compound; space group; system; method; remark; calculated lowest direct bandgap [eV]; observed
(001) rock-salt cesium chloride surface; Fm-3m; 6.9 Å slab; DFT (LDA); -; 4.544; bulk CsCl (CsCl type, Pm-3m): band gap = 8.3 eV (mostly low-temperature values)
WMoS4; C2/m; sheet, 1 layer; LAK; -; 1.965; bulk WMoS4 (alloy, P63/mmc): smallest direct gap = 1.85 eV (photoluminescence)
(100) ordered Ga0.2Al0.8As surface; Imm2; 4.1 Å slab; HSE06@PBE; -; 2.565; -
rutile zinc fluoride; P42/mnm; -; HSE06@PBE; -; 5.983; band gap = 7.0 eV
(11-20) Al2BAs3 surface; P3m1; 5.7 Å slab; DFT-PBEsol; doubtful: the gap is so narrow that the bands may be crossed or inverted; 0.140; -
(110) zinc-blende ZnSe surface; F-43m; 8.1 Å slab; AM05; -; 2.103; bulk ZnSe (F-43m): band gap = 2.58 eV (298 K)
(010) monoclinic zirconia surface; -; 5.2 Å slab; DFT-HSE06; doubtful: the cell's symmetry or starting geometry may have kept it from a lower structure; 3.267; bulk ZrO2 (monoclinic, P21/c): smallest direct gap = 5.3 eV (electron energy loss spectroscopy)
scheelite hafnium germanate; -; -; HSE06@PBE; -; 5.940; -
lead sulfide (PbS); P63mc; (11-20) facet, 6.2 Å slab; DFT-PBEsol; -; 0.932; bulk PbS (rocksalt, Fm-3m): smallest direct gap = 0.41 eV (300 K)
GST (Ge2Sb2Te5); Cm; (010) facet, 12.2 Å slab; WC; -; 0.593; bulk Ge2Sb2Te5 (alloy, P-3m1): optical gap = 0.57 eV (optical measurement)
sodium hydride (NaH); Fm-3m; (001) facet, 12.0 Å slab; DFT-PBE; -; 3.988; -
(11-20) CdSiCTe surface; R3m; 7.8 Å slab; DFT (LDA); -; 0.687; -
(11-20) AlBAs2 surface; R3m; 5.5 Å slab; DFT-r2SCAN; -; 0.731; -
gallium oxide (Ga2O3); R-3; -; HSE06@PBE; -; 4.222; Ga2O3 (β, monoclinic, C2/m): smallest direct gap = 4.76 eV
ordered Sn0.25Si0.75C; P3m1; -; GLLB-SC; -; 3.506; -
WS2; P63/mmc; sheet, 1 layer; DFT-PBEsol; -; 1.912; bulk WS2 (P63/mmc): smallest direct gap = 1.98 eV (300 K, A exciton transition energy, exciton binding not added)
(100) ordered Si0.5Ge0.5 surface; Pmna; hydrogen-terminated film, 7.9 Å thick; GLLB-SC; -; 1.796; -
(11-20) ordered SnSe0.5Te0.5 surface; R-3m; 8.8 Å slab; HSE03; -; 1.060; -
InGaN2; P3m1; (11-20) surface, 5.0 Å film; PBE+D3(BJ); -; 0.651; In0.5Ga0.5N (alloy, wurtzite, P63mc): band gap = 1.75 eV (film, 295 K, optical absorption)
aluminum tantalate (AlTaO4); Pbcn; -; HSE06@PBE; -; 5.329; -
(100) CoIrGeSi surface; P21; 4.6 Å slab; revPBE; doubtful: the gap is so narrow that the bands may be crossed or inverted; 0.097; -
antifluorite magnesium germanide; Fm-3m; -; SCAN; -; 1.486; smallest direct gap = 1.64 eV
β-GaSe; P63/mmc; sheet, 3 layers; PBE+D4; -; 1.345; bulk GaSe (P63/mmc): smallest direct gap = 1.97 eV (powder, diffuse reflectance)
(11-20) wurtzite copper(I) chloride surface; -; 5.7 Å slab; PBE+D3(BJ); -; 2.156; bulk CuCl (F-43m): band gap = 3.4 eV (4 K)
Fe2SbAsS2; P-1; -; revPBE; -; 0.709; -
(11-20) Al4GaPAs4 surface; R3m; 4.0 Å slab; PBEsol0; -; 3.395; -
(10-10) hexagonal zinc sulfide surface; -; 10.0 Å slab; DFT-PBEsol; -; 2.145; bulk ZnS (2H, P63mc): band gap = 3.91 eV (2 K, gap at Gamma)
gallium indium oxide GaInO3; R-3; (0001) facet, 9.4 Å slab; PBE0@PBE; -; 4.210; bulk GaInO3 (β-Ga2O3 type, C2/m): band gap = 3.3 eV (approximate)
zinc oxide (ZnO); -; (100)-oriented film, about 11 Å thick, with magnesium in place of the outermost zinc; HSEsol; -; 2.970; -
(11-20) CuPt-ordered InP0.5As0.5 surface; -; 6.3 Å slab; PBE0@PBE; -; 2.061; -
ordered MoS1.5Se0.5; P21/m; -; optB88-vdW; -; 1.415; -
monoclinic hafnium oxide; P21/c; -; HSE06@PBE; -; 5.948; smallest direct gap = 5.61 eV (monoclinic, powder, 300 K, diffuse reflectance)